Q: What does PET-OMat-S (machine-learned potential) give for WNbSi2 (space group Immm) (with the lattice vectors of TiNbSi2)?
A: The Hill shear modulus is 55.62 GPa, the Young's modulus (Voigt–Reuss–Hill average) is 151.0 GPa, the Poisson's ratio (Hill) is 0.357, the polycrystalline longitudinal elastic wave velocity v_l is 5.279 km/s, the isotropic aggregate V_S is 2.487 km/s and the θ_D^el is 335.2 K.

Task: estimate the PET-MAD-S 1.6+D3(BJ) (machine-learned potential) result for hexagonal GaP.
Answer: Hill shear modulus 51.10 GPa, Young's modulus (Voigt–Reuss–Hill average) 127.1 GPa, C11 157.1 GPa, C12 53.84 GPa, C13 34.52 GPa and C33 185.1 GPa
In experiments on GaP (F-43m), the shear modulus is 56.5 GPa and the Young's modulus is 142 GPa.

Task: estimate the PET-OMat-S (machine-learned potential) result for CdCuO2 (space group P4/mmm).
Answer: Hill shear modulus 31.07 GPa, Young's modulus (Voigt–Reuss–Hill average) 86.78 GPa, C11 178.1 GPa, C12 118.8 GPa, C13 118.7 GPa and C33 190.6 GPa

Q: What does DFT-PBEsol give for SnSiGe2 (space group P-4m2)?
A: The Hill shear modulus is 40.03 GPa, the Young's modulus (Voigt–Reuss–Hill average) is 99.46 GPa, the C11 is 122.0 GPa, the C12 is 27.45 GPa, the C13 is 43.96 GPa and the C33 is 104.0 GPa.

Q: What does PET-OMat-S+D3(BJ) (machine-learned potential) give for BiF5 (space group I4/m)?
A: The Hill shear modulus is 17.81 GPa, the Young's modulus (Voigt–Reuss–Hill average) is 42.57 GPa, the C11 is 22.30 GPa, the C12 is 9.24 GPa, the C13 is 3.37 GPa and the C33 is 207.1 GPa.

Task: estimate the DFT-PBEsol result for In2AlAsSb2 (space group I-4m2).
Answer: Hill shear modulus 24.87 GPa, Young's modulus (Voigt–Reuss–Hill average) 63.97 GPa, C11 87.90 GPa, C12 23.50 GPa, C13 38.50 GPa and C33 72.40 GPa

Q: What does DFT (LDA) give for BaAg2S2 (space group P-3m1)?
A: The Hill shear modulus is 22.21 GPa, the Young's modulus (Voigt–Reuss–Hill average) is 60.75 GPa, the C11 is 117.3 GPa, the C12 is 54.97 GPa and the C13 is 55.33 GPa.

Q: What does PBE+D3(BJ) give for MgHg3S2Te2 (space group P3m1) (remark: doubtful)?
A: The Hill shear modulus is 9.53 GPa, the Young's modulus (Voigt–Reuss–Hill average) is 26.87 GPa, the C11 is 61.69 GPa, the C12 is 48.96 GPa, the C13 is 36.42 GPa and the C33 is 76.65 GPa.

Task: estimate the MACE-MPA-0 (machine-learned potential) result for HfZrNb2Si8 (space group Imm2).
Answer: Hill shear modulus 95.92 GPa, Young's modulus (Voigt–Reuss–Hill average) 239.4 GPa, Poisson's ratio (Hill) 0.248, polycrystalline longitudinal elastic wave velocity v_l 6.915 km/s, isotropic aggregate V_S 4.004 km/s and θ_D^el 528.0 K

Task: estimate the PET-OMat-S (machine-learned potential) result for TlGaPAs (space group Pmm2) (with the lattice vectors of TlInPAs).
Answer: Hill shear modulus 25.17 GPa, Young's modulus (Voigt–Reuss–Hill average) 58.64 GPa, Poisson's ratio (Hill) 0.165, polycrystalline longitudinal elastic wave velocity v_l 3.406 km/s, isotropic aggregate V_S 2.158 km/s and θ_D^el 229.5 K

Q: What does DFT-PBEsol give for TaAs (space group I4_1md)?
A: The Hill shear modulus is 98.55 GPa, the Young's modulus (Voigt–Reuss–Hill average) is 252.3 GPa, the C11 is 309.2 GPa, the C12 is 169.5 GPa, the C13 is 131.2 GPa and the C33 is 257.9 GPa.

Q: What does DFT (LDA) give for cubic perovskite CsCaF3 (space group Pm-3m)?
A: The Hill shear modulus is 33.84 GPa, the Young's modulus (Voigt–Reuss–Hill average) is 86.64 GPa, the C11 is 133.8 GPa, the C12 is 31.58 GPa and the C44 is 25.53 GPa.
Experimentally, CsCaF3 (Pm-3m) has a shear modulus of 30.6 GPa (Voigt average of measured elastic constants), a C11 of 102 GPa, a C12 of 25.3 GPa and a C44 of 25.5 GPa.

Task: estimate the DFT-PBEsol result for wurtzite InN (space group P63mc).
Answer: Hill shear modulus 53.46 GPa, Young's modulus (Voigt–Reuss–Hill average) 141.8 GPa, C11 214.2 GPa, C12 108.5 GPa, C13 89.12 GPa and C33 223.4 GPa
In the lab, InN (P63mc) shows a C12 of 104 GPa (wurtzite, 300 K). In the lab, InN (P63mc) shows a C11 of 225 GPa (film, grazing-incidence inelastic x-ray scattering), a C13 of 108 GPa (film, grazing-incidence inelastic x-ray scattering) and a C33 of 265 GPa (film, grazing-incidence inelastic x-ray scattering).

Q: What does MACE-MPA-0 (machine-learned potential) give for Mn2Ni4ZnGe (space group C2/m)?
A: The Hill shear modulus is 57.02 GPa, the Young's modulus (Voigt–Reuss–Hill average) is 153.1 GPa, the Poisson's ratio (Hill) is 0.343, the polycrystalline longitudinal elastic wave velocity v_l is 5.373 km/s, the isotropic aggregate V_S is 2.628 km/s and the θ_D^el is 382.4 K.

Task: estimate the SevenNet-0 (machine-learned potential) result for HfZrSiGeO8 (space group I-4m2).
Answer: Hill shear modulus 85.73 GPa, Young's modulus (Voigt–Reuss–Hill average) 225.0 GPa, C11 356.5 GPa, C12 78.79 GPa, C13 131.8 GPa and C33 419.9 GPa

Q: What does CHGNet 0.3.0 (machine-learned potential) give for PdCd3 (space group Pm-3m)?
A: The Hill shear modulus is 11.22 GPa, the Young's modulus (Voigt–Reuss–Hill average) is 32.24 GPa, the C11 is 95.35 GPa, the C12 is 78.82 GPa, the C44 is 13.78 GPa and the Poisson's ratio (Hill) is 0.436.